Computed values

Calculations on tetragonal thorium germanide Th2Ge (space group I4/mcm, tetragonal) with r2SCAN+rVV10 yield a shear modulus of 45 GPa and a Young's modulus of 115 GPa.
Calculations on hexagonal Ca-Pt-In compound CaPt4In6 (space group P-6m2, hexagonal) with r²SCAN yield a shear modulus of 25 GPa and a Young's modulus of 71 GPa.
With r2SCAN+U, we obtain for orthorhombic Li3CrO4 (lithium chromate(V)) (space group Pmn2_1, orthorhombic) a shear modulus of 35 GPa and a Young's modulus of 89 GPa.
With r2SCAN+rVV10, we obtain for monoclinic Zn2P2S6 (zinc phosphorus trisulfide) (space group C2/m, monoclinic) a shear modulus of 21 GPa and a Young's modulus of 52 GPa.
With r2SCAN+rVV10, we obtain for monoclinic ZnC4H2O4·2H2O (space group Cc, monoclinic) a shear modulus of 14 GPa and a Young's modulus of 36 GPa.
Calculations on cubic sodium silver titanium telluride NaAg3TiTe4 (space group P-43m, cubic) with r2SCAN+rVV10 yield a shear modulus of 4.3 GPa and a Young's modulus of 12.5 GPa.
Calculations on rhombohedral hafnium tantalum carbide HfTaC2 (space group R-3m, rhombohedral) with r²SCAN yield a shear modulus of 223 GPa and a Young's modulus of 532 GPa. When HfTaC2 (alloy, Fm-3m) is measured, the Young's modulus is 559.3 GPa.
With r2SCAN+rVV10, we obtain for hexagonal scandium tin oxide Sc2SnO (space group P6_3/mmc, hexagonal) a shear modulus of 70 GPa and a Young's modulus of 176 GPa.
Calculations on orthorhombic zirconium tin silicide Zr2SnSi3 (space group C222_1, orthorhombic) with r²SCAN yield a shear modulus of 86 GPa and a Young's modulus of 209 GPa.
Calculations on trigonal zirconium cobalt copper germanide Zr2CoCuGe2 (space group P3m1, trigonal) with r2SCAN+rVV10 yield a shear modulus of 90 GPa and a Young's modulus of 227 GPa.
With PBEsol, we obtain for Ca3Ti2O7 (space group Cmc21) a shear modulus of 75 GPa and a Young's modulus of 194 GPa.
With r²SCAN, we obtain for trigonal magnesium niobium oxide Mg4Nb2O9 (space group P-3c1, trigonal) a shear modulus of 80 GPa and a Young's modulus of 206 GPa.
With r2SCAN+rVV10, we obtain for trigonal MgGeTeO6 (space group P312, trigonal) a shear modulus of 82 GPa and a Young's modulus of 207 GPa.
With r²SCAN, we obtain for tetragonal lanthanum aluminum nitride La9Al3N2 (space group P4/mmm, tetragonal) a shear modulus of 36 GPa and a Young's modulus of 88 GPa.
Calculations on tetragonal NdZnSbO (space group P4/nmm, tetragonal) with r2SCAN+rVV10 yield a shear modulus of 31 GPa and a Young's modulus of 81 GPa.
Calculations on orthorhombic Mn-Sn compound Mn3Sn2 (space group Pnma, orthorhombic) with r²SCAN yield a shear modulus of 54 GPa and a Young's modulus of 127 GPa.
With r²SCAN, we obtain for tetragonal Ca-Pt-Al compound CaPtAl3 (space group I4mm, tetragonal) a shear modulus of 37 GPa and a Young's modulus of 97 GPa.
With r2SCAN+rVV10, we obtain for tetragonal mercury zinc selenide HgZnSe2 (space group P-4m2, tetragonal) a shear modulus of 19 GPa and a Young's modulus of 51 GPa.
With r²SCAN, we obtain for rhombohedral FePd23Sb12Te12 (space group R3, rhombohedral) a shear modulus of 28 GPa and a Young's modulus of 77 GPa.
Calculations on SiTe (space group Cmc21) with r2SCAN+D4 yield a shear modulus of 17 GPa and a Young's modulus of 43 GPa.
Calculations on orthorhombic lanthanum rhodium silicide La2Rh3Si5 (space group Ibam, orthorhombic) with r2SCAN+rVV10 yield a shear modulus of 58 GPa and a Young's modulus of 153 GPa.
With r2SCAN+rVV10, we obtain for orthorhombic neodymium bismuth telluride Nd3BiTe2 (space group Cmmm, orthorhombic) a shear modulus of 31 GPa and a Young's modulus of 80 GPa.
Calculations on orthorhombic barium iridium oxide Ba3IrO5 (space group Immm, orthorhombic) with r²SCAN yield a shear modulus of 41 GPa and a Young's modulus of 110 GPa.
With LDA, we obtain for ThRhSn (space group P-62m) a shear modulus of 57 GPa and a Young's modulus of 151 GPa.
Calculations on monoclinic niobium tungsten oxide Nb12WO33 (space group C2, monoclinic) with r²SCAN yield a shear modulus of 68 GPa and a Young's modulus of 181 GPa.
Calculations on trigonal Ca3N2 (calcium nitride) (space group P-3m1, trigonal) with r²SCAN yield a shear modulus of 28 GPa and a Young's modulus of 73 GPa.
Calculations on tetragonal Mn3O2F4 (space group P4_2/mnm, tetragonal) with r2SCAN+U yield a shear modulus of 40 GPa and a Young's modulus of 106 GPa.
Calculations on cubic tungsten molybdenum carbide W2Mo3C (space group P4_132, cubic) (non-spin-polarized) with r²SCAN yield a shear modulus of 65.5 GPa and a Young's modulus of 183 GPa.
With r2SCAN+rVV10, we obtain for rhombohedral MnTa4C2S4 (space group R-3m, rhombohedral) a shear modulus of 61 GPa and a Young's modulus of 150 GPa.
With r²SCAN, we obtain for monoclinic U-Al compound U2Al (space group C2/m, monoclinic) a shear modulus of 61 GPa and a Young's modulus of 148 GPa.
With r²SCAN, we obtain for tetragonal barium aluminum silicide BaAl2Si2 (space group I4/mmm, tetragonal) a shear modulus of 25 GPa and a Young's modulus of 65 GPa.
Calculations on MgGeAs2 (space group I-42d) with PBEsol yield a shear modulus of 25 GPa and a Young's modulus of 65 GPa.